Simulation summary

| formula | space group | case | method | remark | cell volume per atom [A^3/atom] | measured |
|---|---|---|---|---|---|---|
| La3P2Se | C2/m | - | PET-OMat-S (machine-learned potential) | - | 27.9 | - |
| Ca10MgCd | I4/mmm | - | HSE06 | - | 39.3 | - |
| VW2S4 | C2/m | - | PBEsol | - | 15.1 | - |
| MnGa₂O₄ | I-4, No. 82 | - | HSE06 | - | 13.7 | - |
| YScO₂ | R-3m, No. 166 | - | MACE-MPA-0 (machine-learned potential) | - | 17.3 | - |
| TaRuRhNi | Pmmm, No. 47 | - | LDA | - | 13.3 | - |
| Sr₂Pt₂InSi | P4mm, No. 99 | - | r2SCAN+SOC | - | 25.1 | - |
| ZrNiAgAl | P-3m1, No. 164 | - | EAM (force field) | - | 17.6 | - |
| Si₃C | Imm2, No. 44 | biaxial ε∥ = -4.5%, (001) plane | PBEsol | - | 13.9 | - |
| CaS₂ | C2/c, No. 15 | - | r2SCAN | - | 22.3 | - |
| NiAl₂ | Immm, No. 71 | - | PBEsol | - | 14.1 | - |
| CdHgZn2Te4 | P-4m2 | - | SevenNet-l3i5 (machine-learned potential) | - | 33.0 | - |
| Cd4HgSe5 | I-4m2 | - | r2SCAN | - | 29.0 | - |
| SrMgCuSi₂ | I-4m2, No. 119 | - | SG4 | - | 19.1 | - |
| La₂CSe | P6₃/mmc, No. 194 | - | PBEsol | - | 24.1 | - |
| BaMgTe₂ | Pnma, No. 62 | - | PBEsol | - | 35.4 | - |
| MnAgZnIn | P4mm | -1.5% uniaxial strain along [110] | PBEsol | doubtful: it relaxed to a cell whose proportions differ from the given one's by over 8% | 15.8 | - |
| Ti₃V₃C₄Si₂ | P3m1, No. 156 | - | r2SCAN | - | 11.2 | - |
| In₃GaN₃Sb | R3m, No. 160 | - | PBEsol | - | 18.2 | - |
| Ba3Hf3Sb2P4 | P-1 | - | r2SCAN | - | 27.1 | - |
| CaLiAuAl | Cmc2₁, No. 36 | - | PET-OMat-S (machine-learned potential) | - | 21.4 | - |
| AgAl | Pmma | - | SOGGA | - | 15.9 | AgAl (R-3m): volume = 17.18 Å³/atom (diffraction) |
| HfSnO₄ | I-4m2, No. 119 | - | PBEsol | - | 13.9 | - |
| Be₂CdHgSe₄ | I-4, No. 82 | - | r2SCAN0 | - | 22.0 | - |